compound  space group  case  experimental value  method  remark  result
Cd$_4$HgS$_4$Te  No. 44  +1% biaxial strain in the (001) plane  -  GGA-PBEsol  without LO-TO splitting  highest phonon wavenumber at q = 0 (without LO–TO splitting) 270 1/cm
3R-NbS2  R3m  -  -  r2SCAN+D3(BJ)  -  electronic density of states near the Fermi level (within about 0.4 eV) 0.702 states/eV per atom; Γ-point frequency of the computational cell's topmost phonon branch 392.7 1/cm
scheelite-type HfSiO4  I41/a  -1.2% biaxial strain in the (110) plane  -  GGA-PBEsol  -  energy relative to the unstrained structure 3.815 meV per atom; average of the two in-plane principal stresses (tension taken as positive) -5.303 GPa
YHOSe  No. 11  -  -  HSE  -  theoretical direct gap E$_g$,dir 3.782 eV
hexagonal CoS  -  -  -  r2SCAN+rVV10  -  electronic density of states near the Fermi level (within about 0.4 eV) 0.592 states/eV per atom
D019 Fe3Ga  P63/mmc  +0.8% uniaxial strain along [0001]  -  DFT-LDA  -  theoretical bandgap 0.00 eV
ZrGeO$_4$  No. 65  -  -  GGA-PBEsol  -  lowest zone-center optical phonon frequency (negative if imaginary) 122.7 1/cm; one-third of the trace of the high-frequency dielectric tensor 4.936; long-wavelength index of refraction (isotropic average) 2.222
Mn$_3$SnN antiperovskite  -  -  ordered moment = 2.5 μB (powder, for Mn, 250 K, neutron diffraction)  DFT-LDA  -  electronic density of states near the Fermi level (within about 0.4 eV) 1.464 states/eV per atom; spin polarization P close to the Fermi level -12.02 %; maximum spin magnetic moment on a single atom 2.364 μB
CdZn5Te6  R3m  -  -  r²SCAN  -  ρ$_{calc}$ 5.627 g/cc; average nearest-neighbour interatomic distance 2.659 Å; unit-cell edge length a 4.367 Å; unit-cell edge length c 64.60 Å; average distance from the Te site to its 4 nearest neighbors 2.682 Å
HgGaI$_4$  No. 2  -  -  PET-MAD-S 1.6+D3(BJ) (machine-learned potential)  -  bulk modulus B$_0$ 11 GPa
CaLaGa$_4$  No. 44  -  -  HISS  -  theoretical bandgap 0.00 eV
Ag2Cu2TiTe4  I-42m  -1.5% biaxial strain in the (001) plane  -  HSE  -  volume per atom 26.7 A^3/atom
CaYPd$_4$Ga$_2$  No. 187  -  -  GGA-PBEsol  -  lowest zone-center optical phonon frequency (negative if imaginary) 62.60 1/cm; basal-plane resistivity due to electron-phonon scattering at 300 K 12.49 μΩ-cm; c-axis electron-phonon resistivity at 300 K 25.80 μΩ-cm; electron-phonon coupling constant λ 0.341; electron mean free path λ (300 K) 8.411 nm
CeIrCoO$_6$  No. 149  -  -  PBEsol+SOC  doubtful  total magnetic moment per atom 0.10 μ_B/atom
MgCdZnS$_3$  No. 186  -  -  r²SCAN  -  directionally averaged hole effective mass (harmonic mean) 0.684 m_e
RbKCl$_2$  No. 166  -  -  r²SCAN  -  lowest zone-center optical phonon frequency (negative if imaginary) 83.62 1/cm